First-principles data

compound; symmetry; system; functional; result; expt.
GaAlN2(1 0 0) slab; #33; -; r2SCAN; surface energy 2.14 J/m²; -
RuPd; P4/nmm; (001) surface; the study of adsorption in the RPA (on RPBE's orbitals and structures); "energy of CO on one atom less that at its best other site, in the RPA 0.15 eV; energy of H on one atom less that at its best other site, in the RPA 0.72 eV"; -
HfSiAs(1 0 1) slab; #62; -; the study of adsorption in BEEF-vdW (on RPBE's structures); spread of the adsorption energy of H over BEEF-vdW's ensemble 0.11 eV; -
BaTa8Se5; #65; -; r2SCAN; magnetic moment 0.00 μB per atom; -
HoNi5Si3; #62; -; r2SCAN; formation energy -0.72 eV per atom; -
SrBeF4(1 1 1) slab; #62; -; r2SCAN; surface energy 0.57 J/m²; -
PdAg2Te; #63; -; r2SCAN; volume 20.7 Å³ per atom; -
Cr3N4(20-21) slab; #187; -; r2SCAN; surface energy 1.91 J/m²; -
RaHfN2; #33; -; a fit to the RPA's screening (on r²SCAN's bands); inverse range of the screening 1.31 Å⁻¹; -
Li2Ca2SiTe; #14; -; r2SCAN; magnetic moment 0.00 μB per atom; -
Li7MgBi(01-11) slab; #156; -; r²SCAN+rVV10; surface energy 0.64 J/m²; -
CsCl-type RhBe; -; -; r2SCAN; "spin polarisation of the current, negative for the minority spin 0.00 %; lowest plasma frequency of any direction 8.86 eV; highest plasma frequency of any direction 8.86 eV; resistivity times mean free path 5.5 10⁻¹⁶ Ω m²; resistivity times mean free path, along the best axis 5.5 10⁻¹⁶ Ω m²; resistivity times mean free path, along the worst axis 5.5 10⁻¹⁶ Ω m²"; -
LiAlSi2As4; Pc; -; r2SCAN; volume 21.8 Å³ per atom; -
Ta6MoN7; #144; -; r2SCAN; "shear modulus 252 GPa; Young's modulus 614 GPa"; -
Ta6CN2; #162; -; r2SCAN; "density 15.46 g/cm³; energy above competing phases 21 meV/atom; cohesive energy 8.12 eV/atom; states at Fermi level 0.30 per eV per atom"; -
AlHf3N5; P-31m; -; r2SCAN; "density 7.39 g/cm³; energy above competing phases 371 meV/atom; cohesive energy 6.63 eV/atom"; -
Mg2Co12Ni8GaB6; #225; -; r2SCAN; formation energy -0.20 eV per atom; -
Ti3Ta2Re4Pd; #123; species: O2; r2SCAN; "energy given off on taking up O2 9.78 eV per molecule; mass that the first step takes up as O2 0.6 %"; -
RbB4CN3; #189; -; HSE06; "theoretical least direct gap 1.58 eV; theoretical band gap with spin-orbit coupling 1.49 eV"; -
Ca2Al2SiO7; #19; -; r2SCAN; volume 12.4 Å³ per atom; Ca2Al2SiO7 (P-421m): volume 12.57 Å³/atom (diffraction)
Ca3Ta4O12F2; #166; -; HSE06; "theoretical least direct gap 5.37 eV; theoretical band gap with spin-orbit coupling 5.01 eV"; -
CuSeO4; P-1; -; r²SCAN+U+rVV10; "shear modulus 34 GPa; Young's modulus 85 GPa"; -
CoMnO2; #166; -; r²SCAN+U; "largest atomic moment 4.22 μB; magnetisation 0.00 T"; -
Ta2WO3(1 1 0) slab; #123; -; r2SCAN; work function 4.52 eV; -